SG4 gives Li$_2$ZnBr$_3$Cl (#8) an arithmetic mean of the Voigt and Reuss shear moduli of 5.81 GPa, a Young's modulus (Voigt–Reuss–Hill average) of 15.18 GPa, a maximum zone-centre phonon frequency ω$_{max}$ of the modelled cell of 343.5 1/cm, an enthalpy of mixing ΔH$_{mix}$ from the P$\bar{4}$2m end members Li$_2$ZnBr$_4$ and Li$_2$ZnCl$_4$ of 1.277 meV atom⁻¹, a Poisson's ratio (Hill) of 0.308 and a longitudinal wave velocity of the polycrystalline aggregate of 2.555 km s⁻¹.
MACE-MPA-0 (machine-learned potential) predicts that TaNiIr$_2$ (#119) has an arithmetic mean of the Voigt and Reuss shear moduli of 139.2 GPa, a Young's modulus (Voigt–Reuss–Hill average) of 362.6 GPa, an elastic stiffness constant C$_{11}$ of 452.7 GPa, an elastic stiffness constant C$_{12}$ of 270.9 GPa, an elastic stiffness constant C$_{13}$ of 220.4 GPa and an elastic stiffness constant C$_{33}$ of 432.3 GPa.
hybrid DFT (HSE06) gives Mg5HgS2Se2Te2 (P1) an average volume per atom of 28 Å³ per atom.
DFT (r2SCAN) predicts that FeAu$_7$ (#225) (remark: not the ground state) has an average volume per atom of 17 Å³ per atom.
LDA+SOC gives ZrPt$_2$SSe$_5$ (#156) (uniaxially strained by +0.75% along [0001]) a DOS within ~0.2 eV of E$_F$ of 0.150 states/eV per atom.
DFT (r2SCAN) predicts that Mg$_2$CdHg$_4$S$_7$ (#160) (biaxially strained by +1.5% in the (0001) plane) (remark: without LO-TO splitting) has a highest Γ-point phonon frequency of 374 1/cm.
hybrid DFT (HSE06) gives ditantalum silicide (Ta$_2$Si) (#140) (biaxially strained by -1.5% in the (001) plane) a DOS within ~0.2 eV of E$_F$ of 0.386 states/eV per atom and an average in-plane stress (σ$_{xx}$ + σ$_{yy}$)/2 (tensile > 0) of -5.634 GPa.
DFT (PBEsol) predicts that NbRuAs (F-43m) has an average volume per atom of 17 Å³ per atom.
PET-OMat-S (machine-learned potential) gives TaRu$_3$Si$_2$ (#123) an arithmetic mean of the Voigt and Reuss shear moduli of 91.39 GPa, a Young's modulus (Voigt–Reuss–Hill average) of 243.4 GPa, an elastic stiffness constant C$_{11}$ of 413.2 GPa, an elastic stiffness constant C$_{12}$ of 140.6 GPa, an elastic stiffness constant C$_{13}$ of 174.6 GPa and an elastic stiffness constant C$_{33}$ of 364.6 GPa.
DFT (r2SCAN) gives Be$_3$Cu$_5$S$_6$Se$_2$ (#156) a minimum optical phonon frequency ω$_{min}$ at the Γ point (imaginary modes negative) of 31.41 1/cm.
DFT (PBEsol) predicts that ZrPtGa$_2$ (#63) has a bulk modulus B of 158 GPa.
r²SCAN+rVV10 predicts that NbTaMo$_4$ (#65) (under +1.5% shear between [100] and [001]) has a DOS within ~0.2 eV of E$_F$ of 0.407 states/eV per atom, an E(ε) − E(0) of 1.828 meV atom⁻¹ and a σ$_{shear}$ of 2.353 GPa.
DFT (r2SCAN) predicts that In$_4$N$_2$PAs (#82) (biaxially strained by +3% in the (001) plane) has an average volume per atom of 21 Å³ per atom.
MACE-MPA-0 (machine-learned potential) gives Ba$_3$Lu$_4$O$_9$ (#146) (biaxially strained by -2.4% in the (10$\bar{1}$0) plane) an E(ε) − E(0) of 12.80 meV atom⁻¹ and an average in-plane stress (σ$_{xx}$ + σ$_{yy}$)/2 (tensile > 0) of -5.340 GPa.
TPSS predicts that ScNi$_5$ (#216) (remark: doubtful: it includes the strain energy of another functional's geometry) has an E$_f$ of -0.2 eV/atom.
DFT (r2SCAN) predicts that Zn$_2$GeSe$_4$ (#121) has a mass per unit volume of 5.023 g/cm^3, an average nearest-neighbor distance of 2.398 Å, a lattice constant a of 5.699 Å, a lattice parameter c of 10.57 Å and a mean nearest-neighbour (NN) distance of zinc for a coordination number of 4 of 2.459 Å.
MS0 gives Rb2CN2 (C2/m) an E$_f$ of -0.5 eV/atom.
DFT (r2SCAN) gives GaAl$_2$BAs$_4$ (#38) (remark: without LO-TO splitting) a highest Γ-point phonon frequency of 540 1/cm.
DFT (PBEsol) predicts that Sc$_5$AlN$_6$ (#10) has an E$_f$ of -1.9 eV/atom.
DFT (r2SCAN) predicts that Sc$_2$LaCu (#99) (remark: doubtful: two programs disagree under PBEsol) has a net magnetization of 0.4 μB per atom.
hybrid DFT (HSE06) predicts that Ta$_2$Au (#69) has a DOS within ~0.4 eV of E$_F$ of 0.499 states/eV per atom.
DFT (PBEsol) gives Ni$_2$CuAl (#123) an E$_f$ of -0.4 eV/atom. In the lab, Ni2CuAl (alloy, Pm-3m) shows a formation enthalpy of -155.6 kJ/mol (high-temperature direct reaction calorimetry).
HSE12s predicts that D022 titanium trialuminide (#139) has a DOS within ~0.2 eV of E$_F$ of 0.340 states/eV per atom and an average Fermi velocity of 6.077 10⁵ m/s.
revTPSS gives Ba2ZnH6 (P-3m1) an average volume per atom of 13 Å³ per atom.
SevenNet-l3i5 (machine-learned potential) gives Y$_3$HfO (#221) an E$_f$ of -1.1 eV/atom.
SG4 predicts that TaMoNb$_4$W$_6$ (#139) has a bulk modulus B of 262 GPa.
DFT (r2SCAN) predicts that MgAg$_3$ (#47) has an E$_f$ of -0.1 eV/atom.
r²SCAN+D3(BJ) predicts that Mg$_2$Hg$_4$S$_3$Se$_3$ (#10) (remark: doubtful: it includes the strain energy of another functional's geometry) has an E$_f$ of -0.6 eV/atom.
DFT (r2SCAN) gives MgCu4Sn (F-43m) (+1% biaxial strain in the (001) plane) a minimum optical phonon frequency ω$_{min}$ at the Γ point (imaginary modes negative) of 75.62 1/cm.
DFT (r2SCAN) gives HfTaGaC (#164) (biaxially strained by -0.5% in the (11$\bar{2}$0) plane) a relative change in the (11$\bar{2}$0) interplanar spacing of 0.311 %.
DFT (PBEsol) predicts that Heusler Rh2CuSn (Fm-3m) has an elastic stiffness constant C$_{44}$ of 112.5 GPa, a Poisson's ratio (Hill) of 0.342, a longitudinal wave velocity of the polycrystalline aggregate of 5.188 km s⁻¹, a transverse acoustic velocity v$_T$ in polycrystalline form of 2.542 km s⁻¹ and a Θ$_D$ (elastic) of 349.4 K.
DFT (r2SCAN) gives La$_2$C$_2$N$_4$ClF (#6) an average volume per atom of 15 Å³ per atom.